First-principles data

* double perovskite Sr2CoOsO6 (space group I4/m): DFT (PBEsol) electronic DOS in a window of about ±0.2 eV centered on the Fermi energy 0.829 states/eV per atom, spin polarization near the Fermi level 17.94 %, maximum local spin moment 2.578 Bohr magnetons
* ordered InP0.875Sb0.125 (space group R3m): DFT (LDA) computed HOMO-LUMO gap 0.000 eV
* (010) Cs4RhO4 surface (space group C2/m), 6.6 Å slab: DFT (PBEsol) maximum local spin moment 1.317 Bohr magnetons
* CrNi2 (space group I4/mmm), (001) surface, 16.0 Å film: HISS work function φ 4.2 eV
* beta1-Cu3Al (space group Fm-3m), Li substituting for Cu (next to 4 Al and 4 Cu), 16.7% Li: DFT (r2SCAN) lattice parameter along the a axis 5.799 Å, average distance from the dopant site to its 8 nearest neighbors 2.519 Å, relative change in volume per atom 0.911 %
* CuPb2 (space group Fm-3m): HISS computed VBM–CBM gap 0.0 eV
* MgZn2Se2Te (space group Imm2), bismuth on the magnesium site, 1 of 5 replaced: DFT (r2SCAN) total magnetic moment per cell 1 Bohr magnetons, maximum local spin moment 0.316 Bohr magnetons
* GdCuIn (space group P-62m): MACE-MPA-0 (machine-learned potential) volume per atom 22 Å3/atom
* Ti6BP2 (space group P-62m), (10-10) surface, 22.6 Å film: hybrid DFT (HSE06) computed VBM–CBM gap 0.0 eV
* K3TiNb2O9 (space group P-3m1), neutral vacancy on the potassium sublattice (site 1 of 2), 30-atom supercell, referenced to the pure elements: DFT (PBEsol) ΔE_f 4.7 eV
* CaPt7Bi2P2 (space group I4/mmm), neutral calcium on the bismuth site, 24-atom supercell, referenced to the pure elements: SevenNet-0 (machine-learned potential) ΔE_f -1.5 eV
* Cd3SnTe4 (space group I-42m), neutral Cd-on-Sn antisite, 32-atom cell, from the pure elements: MACE-MPA-0 (machine-learned potential) ΔE_f -0.9 eV
* ordered Ta2Se0.25S0.75 (space group I4mm): mBEEF (remark: doubtful: it includes the strain energy of another functional's geometry) enthalpy of formation -0.5 eV atom⁻¹
* ordered Ta0.25Nb0.75P (space group Cm), tungsten on the tantalum site (site 2 of 2), 1 of 4 replaced: hybrid DFT (HSE06) substitution energy E_sub 1.3 eV
* Mg6ZnAl (space group C2/m), neutral vacancy on the magnesium sublattice (next to 2 Al, 8 Mg and 2 Zn), calculated in a cell of 32 atoms: DFT (PBEsol) electronic DOS in a window of about ±0.4 eV centered on the Fermi energy 0.403 states/eV per atom
* Ta2AuAl (space group P4/mmm): hybrid DFT (HSE06) (remark: doubtful: it includes the strain energy of another functional's geometry) enthalpy of formation -0.2 eV atom⁻¹
* PbCdSnS3 (space group P3m1): PET-OMat-S (machine-learned potential) enthalpy of formation -0.5 eV atom⁻¹
* BaCu2Ge (space group C2/m): PBEsol+D3(BJ) electronic DOS in a window of about ±0.4 eV centered on the Fermi energy 0.438 states/eV per atom
* chalcopyrite silver indium telluride: PET-MAD-S 1.6+D3(BJ) (machine-learned potential) enthalpy of formation -0.3 eV atom⁻¹ [measured: formation enthalpy -115.1 kJ/mol, or -0.2982 eV/atom (powder, 298 K, solid-state EMF at 420-489 K)]
* CaY2Ag6 (space group P6/mmm), neutral hydrogen at an interstitial site, calculated in a cell of 27 atoms: hybrid DFT (HSE06) electronic DOS in a window of about ±0.4 eV centered on the Fermi energy 0.466 states/eV per atom
* Ba2Mn2Al5In (space group I4/mmm): DFT (PBEsol) volume per atom 22 Å3/atom
* (311) alpha-tin surface (space group Fd-3m), 5.9 Å thick hydrogen-passivated film: DFT (PBEsol) computed smallest valence-to-conduction band gap at the same k-point 1.325 eV [measured: bulk Sn (Fd-3m): band gap 0 eV (at an unstated temperature)]
* Mg2Ir5ZnB2 (space group P4/mbm), palladium on the iridium site (14-fold site), 1 of 20 replaced: DFT (r2SCAN) (remark: doubtful) substitution energy E_sub -0.2 eV
* (010) Cd3SSeTe surface (space group Cc), 7.5 Å slab: DFT (LDA) (remark: doubtful: it includes the strain energy of another functional's geometry) surface energy 0.4 J m⁻²
* NbAs2 (space group C2/m), Cr substituting for Nb, 6.25% Cr: AM05 (remark: doubtful: the moment doesn't fit the electron count, so bands are partly filled on this k-mesh) total magnetic moment per cell 0.862 Bohr magnetons, maximum local spin moment 1.128 Bohr magnetons
* Sr2Mn2OSe2F2 (space group I4/mmm), arsenic on the selenium site, 1 of 8 replaced: DFT (PBEsol) (remark: doubtful) total magnetic moment per cell 0.000 Bohr magnetons, maximum local spin moment 3.692 Bohr magnetons
* InAl2P2Sb (space group Cm), nitrogen on the phosphorus site (next to 3 Al and 1 In), 1 of 12 replaced: DFT (r2SCAN) lattice parameter along the a axis 13.44 Å, lattice constant b 4.079 Å, c-axis lattice parameter 5.788 Å, average distance from the dopant site to its 4 nearest neighbors 2.079 Å, relative change in volume per atom -3.328 %
* BaV2P2 (space group I4/mmm), sulfur on the phosphorus site, 1 of 10 replaced: HSE03 electronic DOS in a window of about ±0.4 eV centered on the Fermi energy 0.512 states/eV per atom
* Cu3AsS4 (space group I-42m), phosphorus on the arsenic site, 1 of 4 replaced: rMS-RPBEl (remark: doubtful: it includes the strain energy of another functional's geometry) substitution energy E_sub -0.5 eV
* Y2Pd6B (space group Fm-3m), neutral B vacancy, 36-atom cell, from the pure elements: hybrid DFT (HSE06) (remark: doubtful: it includes the strain energy of another functional's geometry) ΔE_f -0.8 eV
* MgAg2TiSe4 (space group I-4), neutral Se vacancy, 32-atom cell, from the pure elements: DFT (r2SCAN) ΔE_f 3.1 eV
* (100) HgP2 surface (space group Pna2_1), 19.6 Å slab: DFT (PBEsol) electron affinity (EA) 3.6 eV